Computed values

crystal & space group & case & functional & remark & result & measured \\
\hline
GaAlNP & P3m1 & at 3 GPa & PBE+D3 & - & mean atomic volume 15.5 Å³/atom & - \\
calcium telluride (CaTe) & F-43m & - & HSE06@PBE & - & calculated direct gap E$_g$,dir 3.881 eV & - \\
zinc telluride (ZnTe) & F-43m & - & GW (G₀W₀@PBE) & - & calculated energy gap 2.31 eV & band gap 2.26 eV (298 K) \\
NbTi$_3$Si$_2$Ge$_2$ & Pmmm & at 7.5 GPa & GGA-PBEsol & - & calculated energy gap 0.00 eV & - \\
Ti$_4$Cr$_2$AlSn & R-3m & - & SevenNet-l3i5 (machine-learned potential) & without LO-TO splitting & highest optical phonon frequency at Γ 350 1/cm & - \\
PrCrGe$_3$ & P6$_3$/mmc & - & GGA-PBE & - & unit-cell parameter a 6.179 Å; c-axis lattice parameter 5.748 Å & a = 6.142, c = 5.704 Å (single crystal, 295 K, single-crystal X-ray diffraction) \\
orthorhombic zinc germanium nitride & Pna2$_1$ & -0.5% biaxial strain in the (100) plane & GGA-PBE & - & maximum distance from N to its first-shell neighbors 2.059 Å; lattice strain perpendicular to the (100) planes 0.327 % & - \\
MnNiTi2O6 & R3, no. 146 & - & GGA-PBEsol & not the ground state; doubtful: the gap is so narrow that the bands may be crossed or inverted & calculated energy gap 0.05 eV & - \\
R8 germanium & - & at 2.5 GPa & GFN1-xTB (tight binding) & - & near-Fermi-level density of states (DOS, window half-width ≈ 0.2 eV) 0.089 states/eV per atom & - \\
MgCd$_3$Te$_4$ & P3m1 & +1% uniaxial strain along [11-20] & PBE+D3 & - & strain-induced change in total energy 0.364 meV per atom; σ (uniaxial, tension positive) 0.305 GPa & - \\
HfWGeSiO$_8$ & P-1 & - & LDA & doubtful & near-Fermi-level density of states (DOS, window half-width ≈ 0.4 eV) 0.223 states/eV per atom & - \\
Ca3BaS & Pm-3m & - & GGA-PBE & - & mean atomic volume 39.1 Å³/atom & - \\
AlB$_3$N$_4$ & Imm2 & - & PBE+D3(BJ) & - & unit-cell parameter a 2.641 Å; c-axis lattice parameter 4.715 Å; crystallographic density D$_x$ 2.452 g/cm3; mean nearest-neighbour (NN) spacing 1.500 Å & - \\
Ca2GaVO6 & P21/c & on the lattice of Ca2InVO6 & GGA-PBE & doubtful & conduction-band effective mass 0.84 m₀ & - \\
ZrHfMoSi$_6$ & P2 & - & rev-vdW-DF2 & - & near-Fermi-level density of states (DOS, window half-width ≈ 0.2 eV) 0.249 states/eV per atom & - \\
RuCu2 & Fm-3m & on the lattice of CoCu2 & r²SCAN & doubtful & near-Fermi-level density of states (DOS, window half-width ≈ 0.2 eV) 0.380 states/eV per atom; degree of spin polarisation around E$_F$ -46.91 % & - \\